Simulation summary

formula, space group, method, volume [Å³ per atom], experiment
Ca2Pt3AgAl4, "P-4m2, #115", r2SCAN, 19.1, -
Y2TiIr4Ga3, "P-4m2, #115", r2SCAN, 18.1, -
Zr6Ru7Ga16, "Fm-3m, #225", r2SCAN, 16.1, -
BaLa2BeS5, "P21/c, #14", r2SCAN, 23.3, -
MnPd3Ge2, Pnma, r2SCAN, 15.1, -
La2RuGa2, C2/m, r2SCAN, 23.3, -
CaCu2In3, P6/mmm, r2SCAN, 21.1, -
ZrPdPtIn, "F-43m, #216", r2SCAN, 17.9, -
TiPdZnAl, "F-43m, #216", r2SCAN, 14.8, -
C2H4N8O6, "P-1, #2", r2SCAN+rVV10, 10.3, "volume 10.76 Å³/atom (100 K, diffraction)"
Cu2NiF6, "C2/c, #15", r2SCAN+U, 11.5, -
Ti8NiRh3, "P4/mmm, #123", r2SCAN, 15.0, -
Cs2GaTiBr6, "Immm, #71", r2SCAN+U+rVV10, 33.7, -
RhIn3, Cmcm, r2SCAN, 20.7, -
BaRh2In2, "C2/m, #12", r2SCAN, 24.4, -
IrTa(PO4)3, "P1, #1", r2SCAN, 13.4, -